Calculated properties

PET-MAD-S 1.6+D3(BJ) (machine-learned potential) gives crystalline borazine (BNH2) (at 1.5 GPa) a lowest optical phonon at the zone centre (negative if imaginary) of 60.33 cm⁻¹.
PET-OMat-S (machine-learned potential) predicts that hexagonal CaAuSb (space group P63mc, hexagonal) (+1.6% biaxial strain in the (10-10) plane) has a volume of 26.0 Å³ per atom. In experiments on unstrained CaAuSb (P63/mmc), the volume is 23.85 Å³/atom (diffraction).